At the MACE-MPA-0 (machine-learned potential) level, Hg3S2Se (Immm, orthorhombic) shows a bulk modulus of 62 GPa.

At the GGA-PBEsol level, IrCuGa4 (I422, tetragonal) shows a bulk modulus of 130 GPa.

At the HSE06 level, ScRhPd2 (P4/mmm, tetragonal) shows a bulk modulus of 169 GPa.

At the PET-MAD-S 1.6 (machine-learned potential) level, TlScCdF6 (P312, trigonal) shows a bulk modulus of 32 GPa.

At the GGA-PBEsol level, Ag3Cu (I4/mmm) shows a bulk modulus of 128 GPa.

According to GGA-PBEsol, Ta2TiFe3Co3Si3 (Imm2, orthorhombic) has a bulk modulus of 247 GPa.

According to GGA-PBEsol, SrPbSSe (R3m) has a bulk modulus of 53 GPa.

At the SevenNet-0 (machine-learned potential) level, Ca2LaTaO6 (C2/m, monoclinic) shows a bulk modulus of 124 GPa.

At the PET-MAD-S 1.6 (machine-learned potential) level, Ti6Al2C (P4/mmm, tetragonal) shows a bulk modulus of 126 GPa.

At the GGA-PBEsol level, W2RuNi (P4/mmm, tetragonal) shows a bulk modulus of 309 GPa.

At the PET-MAD-S 1.6 (machine-learned potential) level, Mg2Pt3Zn3 (Amm2, orthorhombic) shows a bulk modulus of 125 GPa.

At the GGA-PBEsol level, Sc2Te2Se (Cc, monoclinic) shows a bulk modulus of 57 GPa.

According to PET-OMAD-S (machine-learned potential), Sc5GaN6 (Pmmm, orthorhombic) has a bulk modulus of 194 GPa.

According to GGA-PBEsol, ZrTi3B2S2 (P3m1) has a bulk modulus of 162 GPa.

At the GGA-PBEsol level, CdSb2 (Pna21, orthorhombic) shows a bulk modulus of 38 GPa.

At the PET-OMAD-S (machine-learned potential) level, Ca2CdO3 (P-3m1, trigonal) shows a bulk modulus of 119 GPa.

At the MACE-MPA-0 (machine-learned potential) level, ordered CaMgSn0.5Ge0.5 (Imma, orthorhombic) shows a bulk modulus of 42 GPa.

At the HISS level, CuAgZnSiSTe3 (P1, triclinic) shows a bulk modulus of 56 GPa.

According to GGA-PBEsol, Ti2WCu (P4/mmm, tetragonal) has a bulk modulus of 165 GPa.

At the GGA-PBEsol level, ordered Hg0.4Cd0.6S0.2Se0.8 (Imm2, orthorhombic) shows a bulk modulus of 53 GPa.

Measurements on YZn (Pm-3m) find a bulk modulus of 64.2 GPa (single crystal, from single-crystal elastic constants). According to PET-OMAD-S (machine-learned potential), CsCl-type YZn has a bulk modulus of 59 GPa.

According to BEEF-vdW, FrPdH (Cmcm, orthorhombic) has a bulk modulus of 14 GPa.

At the PET-OMat-S (machine-learned potential) level, CaLaRh2 (P4/mmm, tetragonal) shows a bulk modulus of 71 GPa.

At the GGA-PBEsol level, YTi2Rh3 (P4/mmm, tetragonal) shows a bulk modulus of 161 GPa.

At the HSE06 level, TaVSiC3 (P3m1) shows a bulk modulus of 223 GPa.

At the vdW-DF-C09 level, W2MoRu (Fm-3m, cubic) shows a bulk modulus of 309 GPa.

According to HSE06, MgScIrRh (F-43m, cubic) has a bulk modulus of 155 GPa.

At the r²SCAN level, YAu2Si2 (I4/mmm, tetragonal) shows a bulk modulus of 128 GPa.

At the SOGGA level, Sr3Se2Te (P-3m1, trigonal) shows a bulk modulus of 42 GPa.

According to SevenNet-0 (machine-learned potential), ZnB2GeO6 (R-3, rhombohedral) has a bulk modulus of 151 GPa.

According to GGA-PBEsol, Ag2CuIn (P4/mmm, tetragonal) has a bulk modulus of 112 GPa.

At the GGA-PBEsol level, cubic perovskite BaNbO3 (Pm-3m) (at 5 GPa) shows a bulk modulus of 210 GPa.